First-principles data

Crystal & Space group & Case & Method & Remark & Result & observed \\
\hline
AlLaAg2 & R-3m & - & WC & - & N(E) within ~0.2 eV of EF 0.560 states/eV per atom; mean carrier speed at the Fermi energy 4.854 10⁵ m/s & - \\
CoAuIn & Imma & - & DFT (PBEsol) & without LO-TO splitting & highest-frequency Γ mode without LO–TO splitting 267 cm-1 & - \\
CdAs2O6 & P-31m & - & PET-OMAD-S (machine-learned potential) & without LO-TO splitting & highest-frequency Γ mode without LO–TO splitting 715 cm-1 & - \\
LuCuOS & R-3m & - & hybrid DFT (HSE06) & - & theoretical minimum direct energy gap 2.675 eV; harmonic mean of the directional hole effective masses 0.735 m0 & - \\
Ca2Sb2O7 & C2/m & - & MACE-MPA-0+D3(BJ) (machine-learned potential) & - & K0 77 GPa & Ca2Sb2O7 (Imma): bulk modulus = 154.6 GPa (295 K, high-pressure X-ray diffraction to 9.23 GPa) \\
LaCuS2 & P3m1 & +1.5% shear strain between [0001] and [1-100] & DFT (PBEsol) & - & theoretical minimum direct energy gap 1.832 eV & - \\
AgGeSeS2 & C2/m & +1.5% biaxial strain in the (001) plane & r²SCAN+D3(BJ) & without LO-TO splitting & highest-frequency Γ mode without LO–TO splitting 400 cm-1 & - \\
RhCu & I41/amd & - & DFT (PBEsol) & without LO-TO splitting & highest-frequency Γ mode without LO–TO splitting 256 cm-1 & - \\
Nb8Al & Fmmm & - & PBEsol+DMFT & - & theoretical band gap 0.00 eV & - \\
Ag2AuTlTiS4 & P-42m & - & DFT (PBEsol) & - & harmonic mean of the directional hole effective masses 0.578 m0; modulus of rigidity (Hill average) 7.80 GPa; E_VRH 22.18 GPa; ω_max(Γ) of the simulation cell 393.9 cm-1; ν_VRH 0.422; polycrystalline P-wave velocity 3.100 km/s & - \\
Ti3Ge & Pm-3n & - & DFT (LDA) & without LO-TO splitting & highest-frequency Γ mode without LO–TO splitting 324 cm-1 & - \\
Hf8Co2MgAg & I4/mmm & - & DFT (r2SCAN) & - & mass density 11.89 g/cm^3; mean nearest-neighbor separation 2.913 Å; unit cell dimension a 4.482 Å; c 23.33 Å; mean nearest-neighbour (NN) distance of silver for a coordination number of 12 3.119 Å; mean nearest-neighbour (NN) distance of magnesium for a coordination number of 12 3.119 Å & - \\
CaIrSn & P4/nmm & - & hybrid DFT (HSE06) & - & N(E) within ~0.2 eV of EF 0.380 states/eV per atom & - \\
Cu2AgAl3 & P4/mmm & - & r²SCAN+rVV10 & - & cell volume per atom 14.1 Å³/atom & - \\
YTiSi & P4/nmm & - & DFT (r2SCAN) & - & lowest q = 0 optical phonon frequency ν_opt (minus sign if imaginary) 131.6 cm-1 & - \\
tetragonal KN3 & I4/mcm & -1% uniaxial strain along [100] & G0W0+BSE & - & binding energy Eb of the lowest-energy direct exciton 3.001 eV; excitation energy of the lowest-lying bright excitonic state 6.946 eV; n(589 nm) with excitonic effects 1.604 & - \\
Zn2GeTe4 & I-42m & - & DFT (r2SCAN) & - & cell volume per atom 31.0 Å³/atom & - \\
SiC & Imm2 & at 15 GPa & DFT (r2SCAN) & - & unit cell dimension a 3.024 Å; unit cell dimension b 9.203 Å; c 4.401 Å; mass density 3.261 g/cm^3; mean nearest-neighbor separation 1.729 Å; min. C–1NN distance 1.585 Å & SiC (phase not stated) at ambient pressure: density = 3.16 g/cm³ (ceramic, 293 K, sintered) \\
C15 TiCo2 & Fd-3m & +2% biaxial strain in the (110) plane & DFT (r2SCAN) & without LO-TO splitting & highest-frequency Γ mode without LO–TO splitting 367 cm-1 & - \\
MgSe2 & R-3m & +3.6% biaxial strain in the (0001) plane & PET-OMat-S (machine-learned potential) & - & strain energy per atom 15.55 meV/atom; mean in-plane stress (negative in compression) 2.579 GPa & - \\
Na2LiRhH6 & P-3m1 & +0.8% biaxial strain in the (0001) plane & hybrid DFT (HSE06) & without LO-TO splitting & highest-frequency Γ mode without LO–TO splitting 1930 cm-1 & - \\
Cs2Sb2OTe3 & P1 & - & MACE-MPA-0 (machine-learned potential) & - & enthalpy of formation -0.79 eV/atom & - \\
W2MoSi2C5 & P3m1 & - & DFT (LDA) & doubtful: it includes the strain energy of another functional's geometry & enthalpy of formation 0.34 eV/atom & - \\
Ta2VSiC4 & P3m1 & on the lattice of Ta2NbSiC4 & DFT (r2SCAN) & - & theoretical band gap 0.00 eV & - \\